Sm3ReO8 (P21/c): theory against experiment

### Volume
| source | value | notes |
|---|---|---|
| r2SCAN | 12.8 Å³/atom | calculated |
| lab | 12.89 Å³/atom | diffraction |